First-principles data

## PbCrO4 [I41/a]
DD-RSH-CAM results
calculated VBM–CBM gap: 3.60 eV
measured: PbCrO4 (P21/c): optical gap = 2.3 eV (at room temperature, by optical absorption, on a natural crystal)

## MgPb₄Se₅(100) surface [C2/m], 12.2 Å film
HSE06 hybrid DFT results
calculated VBM–CBM gap: 1.51 eV

## Y₅InTe₄ [I4/m]
optB86b-vdW results
calculated VBM–CBM gap: 0.00 eV

## Sr₂IrPt [R3m]
DFT (PBEsol) results
calculated VBM–CBM gap: 0.00 eV

## CoNiInSb [P21], (100) surface, 9.7 Å film
HSE12s results
calculated VBM–CBM gap: 0.00 eV

## Pd₂Te₂SeS [P3m1], ultrathin sheet, 2 layers
HSE06+D3(BJ) results
calculated VBM–CBM gap: 0.00 eV

## Zr₂PdSb₃ [P4̄m2]
PBEsol+DMFT results
calculated VBM–CBM gap: 0.00 eV

## Ta₂W₃Si₁₀ [C2/m]
DFT-LDA results
calculated VBM–CBM gap: 0.00 eV

## CdS(110) surface [P4₂/mnm], 12.5 Å film
HSE06 hybrid DFT results
calculated VBM–CBM gap: 0.22 eV
measured: bulk CdS (P63mc): band gap = 2.4 eV (295 K)

## SrPd₄Bi₂, slab model of the (001) surface, about 11 Å thick (on the ordered crystal's own axes)
HSE03 results
calculated VBM–CBM gap: 0.00 eV

## BaSe2S [P-421m], (100) surface, 7.1 Å film
HSE06 hybrid DFT results
calculated VBM–CBM gap: 2.25 eV

## Sc₄PdZnGa₂, slab model of the (112̄0) surface, about 9 Å thick ({110} on the underlying cubic axes), with Al for the outermost Ga
HSE12s results
calculated VBM–CBM gap: 0.00 eV